Computed values

compound  symmetry  case  method  remark  V/N [Å^3/atom]  measured
InBNP  P3m1  at 2.5 GPa  PBEsol0  -  13.3  -
GaAl2BP4  Pmm2  -  PBEsol+D3(BJ)  -  17.6  -
Ta3VC4 (tantalum vanadium carbide)  Pm-3m  -  BEEF-vdW  -  10.8  -
Fe2CoNi3 intermetallic  P2/m  -  HSE06 hybrid DFT  doubtful: the cell isn't fully relaxed  11.5  -
HfZr2B6  P6/mmm  -  DFT-LDA  -  9.8  -
Al3PAsSb  Cm  at 0.5 GPa  r2SCAN meta-GGA  -  23.9  -
Zr2MgIn intermetallic  I4/mmm  -  HISS  -  21.8  -
ScIn2AlN4 (scandium indium aluminum nitride)  C2/m  -  r2SCAN meta-GGA  -  11.3  -
Hf2PdNi3Al2 intermetallic  P-4m2  -  HISS+SOC  -  14.4  -
Hf2MoPt intermetallic  P4/mmm  -  r2SCAN meta-GGA  -  18.0  -
Mn  R-3m  +2% biaxial strain in the (0001) plane  r2SCAN meta-GGA  -  10.7  unstrained Mn (I-43m): volume = 12.20 Å³/atom (diffraction)
ScTaO4 (scandium tantalate)  C2/c  -  HSE06 hybrid DFT  -  11.0  -